Calculated properties

With r2SCAN, we obtain for Co2NiIr2Al5 (Cm) a mean distance from Ni to its 8 nearest neighbours of 2.525 Å and a mean distance from Ir to its 8 nearest neighbours of 2.543 Å.
Calculations on Na2Te2AsPO10 (P1) with r2SCAN yield a formation energy of -1.7 eV/atom.
Calculations on CsKNa2TeSe (Pm) with GW (G0W0@PBEsol) yield a calculated band gap of 3.2 eV.
With PET-OMat-S (machine-learned potential), we obtain for Zr2AuAl2 (P4/mbm) a bulk modulus of 110 GPa.
Calculations on MnCoZn2 (I4/mmm) with r2SCAN yield a lattice constant a of 3.653 Å, a lattice constant c of 7.686 Å, a density of 7.920 g/cm³, a mean distance to the nearest neighbour of 2.583 Å and a shortest distance between two atoms of 2.583 Å.
Calculations on a neutral ruthenium vacancy in BaY3Ru (P63/mmc) (30-site supercell) with PBEsol+DMFT yield a largest lasting moment of a d shell in the paramagnet of 0.042 μB and a largest instantaneous moment of a d shell of 1.444 μB.
Calculations on a neutral In vacancy (site 1 of 3) in InTe (C2/m) (36-atom cell) with optB88-vdW yield a calculated widest gap near the Fermi level of 0.462 eV and a calculated gap between filled and empty levels of 0.000 eV. Experimentally, undoped InTe (I4/mcm) has a band gap of 0.22 eV (polycrystal, optical absorption).
Calculations on the (010) surface of Sn2Si5C (Cm) (9.6 Å film) with r2SCAN+SOC yield a density of states within about 0.2 eV of the Fermi level of 0.211 states/eV per atom.
Calculations on Rb2Li2Zn2TeS3 (C2) with HSE06 yield a density of 3.688 g/cm³, a mean distance to the nearest neighbour of 2.654 Å, a lattice constant a of 5.823 Å, a lattice constant b of 14.29 Å, a lattice constant c of 5.836 Å and a β of the conventional cell of 91.01 °.
With r2SCAN, we obtain for the TaPt2(001) surface (I4/mmm) (thickness t = 8.4 Å) a mean distance to the nearest neighbour of 2.719 Å, a distance between the film's outermost nuclei of 6.821 Å and a shortest distance between two atoms of 2.711 Å.
With r2SCAN, we obtain for Ga2Al2B2As5P (C2) a formation energy of -0.2 eV/atom.
Calculations on TiNi2Te3 (P21/m) with LDA yield a density of states within about 0.4 eV of the Fermi level of 0.801 states/eV per atom.
Calculations on the V2Co2Zn(101) surface (P4/mbm) (thickness t = 9.9 Å) with LDA yield a work function of 3.8 eV.
Calculations on Fe6CoPt (P4/mmm) with PBEsol yield a density of states within about 0.4 eV of the Fermi level of 0.799 states/eV per atom, a spin polarisation near the Fermi level of -37.35 % and a largest spin moment on one atom of 2.686 μB.
Calculations on Au2Pd3Sn2 (C2/m) with PBEsol yield a density of states within about 0.4 eV of the Fermi level of 0.352 states/eV per atom.
With HSE03, we obtain for a 2D sheet of BiIn2SbTe6 (remark: doubtful) an ionization potential of 5.2 eV.
With HSE06, we obtain for Sr3Ti2O6 (I4/mmm) a formation energy of -3.0 eV/atom.
Calculations on Ba2Y2LiCuSe6 (Pm) with PBEsol yield a bulk modulus of 47 GPa.
Calculations on titanium at the bismuth position (6-fold site) in Bi2Se2ClI (P3m1) (sublattice concentration 1/8) with HSE06+D3(BJ) yield a calculated gap between filled and empty levels of 1.561 eV, a net spin moment of the cell of 1 μB and a largest spin moment on one atom of 0.880 μB.
Calculations on Hf substituting for Ti (next to 4 Ir, 4 Rh and 4 Ti) in Ti3IrRh2 (P4/mmm) (1 in 12) with HSEsol yield a density of states within about 0.4 eV of the Fermi level of 0.730 states/eV per atom.
Calculations on CrRu2Zn (P4/mmm) with HSEsol yield a density of states within about 0.4 eV of the Fermi level of 0.447 states/eV per atom.
Calculations on a neutral cesium vacancy in Cs2CaMnF6 (Fm-3m) (30-site supercell) with LDA yield a net spin moment of the cell of 14 μB and a largest spin moment on one atom of 4.762 μB.
Calculations on the MgYNi2Ga2(10-10) surface (P-3m1) (thickness t = 7.2 Å) with r2SCAN yield a mean distance to the nearest neighbour of 2.461 Å, a distance between the film's outermost nuclei of 5.776 Å and a shortest distance between two atoms of 2.282 Å.
With PBEsol, we obtain for RhPtPd4 (C2/m) an elastic Debye temperature of 286.8 K.
With MEAM (force field), we obtain for V (vanadium) (Pm-3n) a volume of 14 Å³/atom. In experiments on V (Im-3m), the volume is 13.82 Å³/atom (diffraction).
With DD-r2SCANH, we obtain for Ga2Al2NP3 (Pm) a calculated widest gap near the Fermi level of 1.669 eV and a calculated gap between filled and empty levels of 1.669 eV.
Calculations on titanium at the antimony position (site 1 of 2) in GeSb2Te4 (GST124) (R3m) (sublattice concentration 1/8) with rVV10 yield a calculated gap between filled and empty levels of 0.000 eV.
With PBEsol, we obtain for KInO2 (R-3m) a calculated widest gap near the Fermi level of 2.239 eV and a calculated gap between filled and empty levels of 2.239 eV.
With HSE06, we obtain for the (11-20) surface plane of CsSrBr3 (cesium strontium bromide) (R-3) (thickness t = 8.1 Å) a mean distance to the nearest neighbour of 3.097 Å, a distance between the film's outermost nuclei of 6.778 Å and a shortest distance between two atoms of 2.919 Å.
Calculations on a neutral silicon vacancy (next to 4 Ge) in Si4CGe3 (P-4m2) (vs. pure elements, 64 atoms/cell) with r2SCAN yield a formation energy of 1.5 eV.
With r2SCAN, we obtain for Ga4BiSb3S8 (R-3m) a formation energy of -0.2 eV/atom.
Calculations on Th2NSbO (I-4m2) with PBEsol yield a calculated smallest direct gap of 0.432 eV.